First-principles data

Crystal; Symmetry; Functional; Electronic permittivity by r2SCAN; measured
Tl2PbSe2; R-3m; DFT (r2SCAN); 15.44; -
Na2GeSe3; Cmc2_1; DFT (r2SCAN); 4.41; -
TlLuSe2; R-3m; DFT (r2SCAN); 7.42; -
rhombohedral CsGeCl3; -; DFT (r2SCAN); 3.91; -
LiCa2SiN3; C2/m; DFT (r2SCAN); 4.77; -
γ-CuI; F-43m; DFT (r2SCAN); 5.70; electronic permittivity = 5.5 (optical dielectric constant)
La2Te2S; Cmc2_1; DFT (r2SCAN); 7.85; -
LiYSe2; R-3m; DFT (r2SCAN); 6.08; -
Mg2PbP2; P-3m1; DFT (r2SCAN); 12.94; -
KBeBO3; C2/m; DFT (r2SCAN); 2.44; -
AlTaO4; I4_1md; DFT (r2SCAN); 4.31; -
KNa2BP2; I4/mmm; DFT (r2SCAN); 4.23; -
RbCuBr2; I4/mcm; DFT (r2SCAN); 3.16; -
Ca2PbI6; P-31m; DFT (r2SCAN); 4.41; -
alpha-TeO2; -; DFT (r2SCAN); 5.18; electronic permittivity = 5.38 (alpha, tetragonal paratellurite, single crystal, along c, 300 K, FT-IR reflectance)
spinel MgIn2Se4; -; DFT (r2SCAN); 6.82; -
CaMgTi2O6; P4_2mc; DFT (r2SCAN); 5.28; -
CsTlSeS2; Cc; DFT (r2SCAN); 5.86; -
BaPb3S4; I4/mmm; DFT (r2SCAN); 10.67; -
Sn3NBr3; P-6; DFT (r2SCAN); 4.73; -